[DFT (PBEsol)] HfTiZr2Ta4Ge4 (space group P4mm), +1% [100] uniaxial strain: volume = 17.8 Å³/atom
[PET-OMat-S (machine-learned potential)] Pd2In3Bi (space group Fmm2): volume = 22.2 Å³/atom
[r2SCAN+D3(BJ)] TeSe (space group P1), -0.5% [100] uniaxial strain: volume = 30.1 Å³/atom
[BEEF-vdW] TlBiCl6 (space group R-3m): volume = 36.7 Å³/atom
[SevenNet-l3i5+D3(BJ) (machine-learned potential)] Rb2MgCdF6 (space group Fm-3m), under biaxial strain of +1% in the (001) plane: volume = 15.8 Å³/atom
[DFT (r2SCAN)] potassium hexafluorostannate (space group P-3m1): volume = 15.2 Å³/atom
[MACE-MPA-0 (machine-learned potential)] TaV2Si6 (space group C222), at 2.5 GPa: volume = 13.2 Å³/atom
[DFT (LDA)] Lu3ScSb4 (space group Pm-3m): volume = 25.4 Å³/atom
[MACE-MPA-0 (machine-learned potential)] Eu3SnZnTe5 (space group R3m), under biaxial strain of -1.5% in the (0001) plane: volume = 32.1 Å³/atom
[PET-MAD-S 1.6 (machine-learned potential)] La2IrIn8 (space group P4/mmm), -2% [110] uniaxial strain: volume = 24.7 Å³/atom; vs measured: unstrained La2IrIn8 (P4/mmm): volume 24.79 Å³/atom (293 K, diffraction)
[DFT (r2SCAN)] MgZnSe2 (space group Fdd2): volume = 24.4 Å³/atom
[SevenNet-0 (machine-learned potential)] Ga4AlInN6 (space group R3): volume = 12.2 Å³/atom